compound; space group; theory; remark; result; experimental value
Heusler Co2VGa; -; HSE06+D3; -; total magnetic moment per atom 0.50 Bohr magnetons per atom; saturation moment per atom = 0.48 μB (L2_1 Heusler)
wulfenite (PbMoO4); I4_1/a; r²SCAN+D3; D3 may have made this false; maximum Gamma-point phonon wavenumber with the LO-TO correction 897 cm-1; -
α-LiBO2; -; vdW-DF-cx; -; calculated lowest direct bandgap 5.71 eV; optical gap = 7.56 eV (vacuum-UV transmission cutoff)
CaZn2; Imma; HSEsol; -; "polycrystalline shear modulus G 27.6 GPa; effective isotropic Young modulus Y 69.4 GPa; isotropic Poisson ratio ν 0.258; C11 116 GPa; C12 11.4 GPa; C13 31.6 GPa"; -